Calculations on tetragonal Hf1 O4 Zr1 in P-4m2 with r2SCAN meta-GGA yield a computed band gap of 4.85 eV.
Calculations on Gd2CCl in R-3m with r2SCAN meta-GGA yield a computed band gap of 0.00 eV.
Calculations on trigonal Bi2 Mg2 Ra1 in P-3m1 with r2SCAN+rVV10 yield a computed band gap of 0.83 eV.
Calculations on monoclinic Cs1 F2 Li1 in C2/c with DD-r2SCANH with spin-orbit coupling yield a computed band gap of 11.74 eV.
With HSE06 hybrid DFT, we obtain for rhombohedral B12 Ni3 S8 in R-3m a computed band gap of 1.14 eV.
With r2SCAN meta-GGA, we obtain for tetragonal B2 N3 Ni2 Pu3 in I4/mmm a computed band gap of 0.00 eV.
Calculations on trigonal Be3 Te4 Zn1 in P3m1 with r2SCAN+rVV10 yield a computed band gap of 2.16 eV.
Calculations on CdSb2O6 in P-31c with HSE06 hybrid DFT yield a computed band gap of 1.81 eV. Experimentally, CdSb2O6 (P-31m) has an optical gap of 3.48 eV (at an unstated temperature, from a diffuse-reflectance Tauc plot, on a powder).
With r2SCAN+rVV10, we obtain for Ti2CdC MAX phase a computed band gap of 0.00 eV.
Calculations on rhombohedral F3 In1 in R-3c with r2SCAN+rVV10 yield a computed band gap of 5.12 eV. Experiment gives it a band gap of 8.2 eV.
Calculations on cubic Na3 Ta1 Te4 in P-43m with HSE06 hybrid DFT yield a computed band gap of 2.66 eV.
With r2SCAN meta-GGA, we obtain for cubic Pt2 Ti1 Zn1 in Fm-3m a computed band gap of 0.00 eV.
Calculations on orthorhombic Cs2 O6 Ti2 Zn1 in C2221 with r2SCAN meta-GGA yield a computed band gap of 4.36 eV.
With DD-r2SCANH with spin-orbit coupling, we obtain for orthorhombic Ba1 Bi1 I1 O2 in Cmcm a computed band gap of 4.57 eV.
Calculations on tetragonal F8 Pb1 Sn1 in I-4 with r2SCAN+rVV10 yield a computed band gap of 2.96 eV.
With HSE06+D3, we obtain for CdBr2 in R-3m a computed band gap of 4.09 eV.
Calculations on tetragonal Ca1 N2 Ti1 in P4/nmm with HSE06 hybrid DFT yield a computed band gap of 1.94 eV.
Calculations on monoclinic H2 P2 Zn1 in C2 with HSE06 hybrid DFT yield a computed band gap of 2.43 eV.
With r2SCAN meta-GGA, we obtain for monoclinic B2 Mg1 O6 Sr2 in C2/m a computed band gap of 5.45 eV. Experimentally, B2 Mg1 O6 Sr2 (C2/m) has an optical gap of 7.21 eV (single crystal, UV cut-off edge in transmission).
With DD-RSH-CAM with spin-orbit coupling, we obtain for Ba11Te3Se6F4 in R-3m a computed band gap of 2.51 eV.
With HSE06 hybrid DFT, we obtain for orthorhombic Al2 N3 Sc1 in Cmc21 a computed band gap of 4.18 eV.
With DD-RSH-CAM with spin-orbit coupling, we obtain for rhombohedral Br6 Cd2 Pb1 in R-3m a computed band gap of 4.07 eV.
Calculations on monoclinic B2 Ba1 H2 O5 in P2/c with r2SCAN meta-GGA yield a computed band gap of 5.54 eV.
With r2SCAN meta-GGA, we obtain for rhombohedral Ca1 H6 Pt1 in R-3m a computed band gap of 2.64 eV.
Calculations on trigonal F1 Na2 O2 Sc1 in P-3m1 with GW (G₀W₀@r2SCAN) yield a computed band gap of 7.29 eV.
Calculations on YScNi in P4/mbm with r2SCAN meta-GGA yield a computed band gap of 0.00 eV.
With GW (G₀W₀@r2SCAN), we obtain for ScOF in Fddd a computed band gap of 7.78 eV.
Calculations on orthorhombic I1 S1 Y1 in Pmmn with HSE06+D3 yield a computed band gap of 3.30 eV.
Calculations on Pt9Au3Cd4 in Pm with DFT (PBE) yield a computed band gap of 0.00 eV.
Calculations on trigonal B3 Cu2 I2 N3 in P321 with HSE06 hybrid DFT yield a computed band gap of 3.36 eV.
With r2SCAN meta-GGA, we obtain for monoclinic Ba1 Ga2 Pd2 in C2/c a computed band gap of 0.00 eV.
With r2SCAN meta-GGA, we obtain for monoclinic Br4 K1 Lu1 in P2/c a computed band gap of 4.94 eV.